Simulation summary

Crystal  Space group  Case  Method  Result  lab value
WO$_{3}$  P2$_{1}$/c  -  r2SCAN+U  volume 13.2 Å3/atom  WO3 (P4/nmm): volume = 13.83 Å³/atom (diffraction)
Ga$_{7}$AlAs$_{8}$  F$\bar{4}$3m  substitutional Ni on the Ga site  the study of a defect (r2SCAN, against HSE06's band edges)  energy of formation of the defect with the Fermi energy at the gap centre, in the growth limit that favours it 1.13 eV; formation energy of the defect on its preferred site (Fermi level at midgap, most favourable chemical potentials) 1.13 eV  -